First-principles data

tetragonal intermetallic TiNiPd₂ in P4/mmm, at a pressure of 9 GPa by r2SCAN meta-GGA → frequency of the lowest Γ-point optical mode (negative values denote imaginary frequencies) 142.6 cm^-1
cubic calcium hafnium oxide (Ca₆HfO₈) in Fm3̄m by DFT-LDA (remark: doubtful: it includes the strain energy of another functional's geometry) → E_f -3.43 eV/atom
orthorhombic scandium copper tin sulfide (ScCuSnS₃) in Ama2 by DFT (PBEsol) → volume per atom 18.8 Å³/atom
orthorhombic SnGeMo₂O₈ in Imm2 by HSE06 hybrid DFT (remark: not the ground state; doubtful) → theoretical bandgap 0.50 eV
FrKTiCl6 in F-43m by DFT (PBEsol) → volume per atom 28.4 Å³/atom
alpha-VSr₂O₄ in I4/mmm, +1% biaxial strain parallel to (001) by optB88-vdW → total magnetic moment per atom 0.12 μB per atom
AgAlS2 in P3m1, -0.75% biaxial strain in the (11-20) plane by HSE06 hybrid DFT → theoretical bandgap 2.86 eV; vs experiment: unstrained AgAlS2 (I-42d): band gap 3.13 eV (single crystal, room-temperature gap)
hexagonal Ti₄C₂SnP in P6̄m2 by r²SCAN-L → E_f -0.95 eV/atom
rhombohedral YCaAsS in R3m, in the CaYPS lattice by rSCAN → theoretical Eg^dir 1.297 eV
orthorhombic intermetallic TaRuIrRh in Pmmm, in the TaRuIrCo lattice by DFT-LDA → theoretical bandgap 0.00 eV
rhombohedral intermetallic Mo₄Pt in R3̄m by PBEsol+DMFT → largest local d moment surviving at long times in the paramagnet 0.104 μB, largest instantaneous d-shell moment m_inst 1.750 μB, mass enhancement factor 1.097
tetragonal manganese gallium germanide (MnGaGe) in P4/nmm, -3.6% biaxial strain parallel to (100) by rVV10 → total magnetic moment per atom 0.57 μB per atom; vs experiment: unstrained MnGaGe (P4/nmm): saturation moment per atom 0.5533 μB (4.2 K, saturation magnetization)